Al2 Ga1 Zr1 in I4/mmm, #139, at 5 gigapascals; DFT (PBEsol) (remark: without LO-TO splitting); top optical phonon: 327 cm-1
Au3 Se2 Ta1 Te2 in Cmm2, #35; PET-MAD-S 1.6 (machine-learned potential) (remark: without LO-TO splitting); top optical phonon: 265 cm-1
Ge1 Li2 Se3 in Imm2, #44, ε_biax = +1% in the (001) plane; hybrid DFT (HSE06) (remark: without LO-TO splitting); top optical phonon: 354 cm-1
W3Ru in Immm, on the lattice of V3Ru; SevenNet-l3i5 (machine-learned potential) (remark: without LO-TO splitting); top optical phonon: 282 cm-1
vacancy-ordered double perovskite Cs2HfCl6; DFT-LDA (remark: without LO-TO splitting); top optical phonon: 335 cm-1
Sn1 Ti2 Zn2 in Cmmm, #65; hybrid DFT (HSE06) (remark: without LO-TO splitting); top optical phonon: 279 cm-1
wurtzite CdTe in P63mc, +3% shear strain between [11-20] and [1-100]; DFT (r2SCAN) (remark: without LO-TO splitting); top optical phonon: 142 cm-1; vs experiment: unstrained CdTe (F-43m): highest zone-centre phonon 141 cm⁻¹ (Raman scattering)
Al1 Ba1 Ca2 in P4/mmm, #123; MACE-MPA-0 (machine-learned potential) (remark: without LO-TO splitting); top optical phonon: 188 cm-1
P1 Si1 in R-3m, #166, at 1.5 gigapascals; rev-vdW-DF2 (remark: without LO-TO splitting); top optical phonon: 549 cm-1; vs experiment: P1 Si1 (Cmc21) at ambient pressure: highest zone-centre phonon 554 cm⁻¹ (polarised Raman)
tetragonal scheelite BiVO4 in I41/a, +2% uniaxial strain along [001]; DFT (r2SCAN) (remark: without LO-TO splitting); top optical phonon: 824 cm-1; vs experiment: unstrained BiVO4 (monoclinic, C2/c): highest zone-centre phonon 825 cm⁻¹ (powder, Raman spectroscopy)
Sn2Au4SbBi in I4/mmm; PET-MAD-S 1.6 (machine-learned potential) (remark: without LO-TO splitting); top optical phonon: 128 cm-1
Au3SeF2 in Immm; DFT (PBEsol) (remark: without LO-TO splitting); top optical phonon: 277 cm-1
Br6 Cd1 Si1 in R-3, #148; DFT (PBEsol) (remark: without LO-TO splitting); top optical phonon: 306 cm-1
Ba2 I6 Na1 Tl1 in R3, #146; DFT (r2SCAN) (remark: without LO-TO splitting); top optical phonon: 118 cm-1
ZnCdAt4 in P2221; DFT (PBEsol) (remark: without LO-TO splitting); top optical phonon: 171 cm-1
Fe2 Ga1 Zr1 in Fm-3m, #225; MACE-MPA-0 (machine-learned potential) (remark: without LO-TO splitting); top optical phonon: 188 cm-1
Pd1 Se2 Sn1 in R-3m, #166; PET-OMAD-S (machine-learned potential) (remark: without LO-TO splitting); top optical phonon: 159 cm-1
F6 Mn1 Sn1 in Fm-3m, #225; AM05 (remark: not the ground state; without LO-TO splitting); top optical phonon: 518 cm-1
hexagonal TiB2, -2.25% axial strain in the [11-20] direction; optB86b-vdW (remark: without LO-TO splitting); top optical phonon: 950 cm-1
F2 Lu2 O1 Se1 in R-3m, #166, in the unit cell of La2OSeF2; SevenNet-l3i5 (machine-learned potential) (remark: without LO-TO splitting); top optical phonon: 497 cm-1
Cu1 Nb1 O3 in C2/m, #12, ε_biax = +1% in the (001) plane; hybrid DFT (HSE06) (remark: without LO-TO splitting); top optical phonon: 929 cm-1
AlB2-type HfB2 in P6/mmm; SOGGA (remark: without LO-TO splitting); top optical phonon: 838 cm-1
BaSrAgBi in F-43m, at 2 GPa; GAM (remark: without LO-TO splitting); top optical phonon: 104 cm-1
Al2 Zr1 in P6/mmm, #191; HSEsol (remark: without LO-TO splitting); top optical phonon: 419 cm-1
alpha-cristobalite GeO2 in P41212; DFT-LDA (remark: without LO-TO splitting); top optical phonon: 874 cm-1; vs experiment: GeO2 (rutile-type, P42/mnm): highest zone-centre phonon 873 cm⁻¹ (300 K, micro-Raman spectroscopy)
Al4PAs3 in P3m1; DFT (PBEsol) (remark: without LO-TO splitting); top optical phonon: 429 cm-1
Ir1 Mo1 Ti1 Zr1 in F-43m, #216; DFT (PBEsol) (remark: without LO-TO splitting); top optical phonon: 249 cm-1
Ir3 Ta1 Ti4 in I4/mmm, #139; PET-OMat-S (machine-learned potential) (remark: without LO-TO splitting); top optical phonon: 320 cm-1
Cd2 Hg1 Mg1 Se4 in I-42m, #121, ε_biax = +1.2% in the (001) plane; DFT (PBEsol) (remark: without LO-TO splitting); top optical phonon: 272 cm-1
CdMg4S4Se in I-4m2, -3% biaxial strain in the (110) plane; DFT (PBEsol) (remark: without LO-TO splitting); top optical phonon: 390 cm-1
B2 P1 Sb1 in R3m, #160, ε_biax = +4.5% in the (0001) plane; DFT (PBEsol) (remark: without LO-TO splitting); top optical phonon: 736 cm-1
Si3N2O3 in Cmcm; MACE-MPA-0 (machine-learned potential) (remark: without LO-TO splitting); top optical phonon: 912 cm-1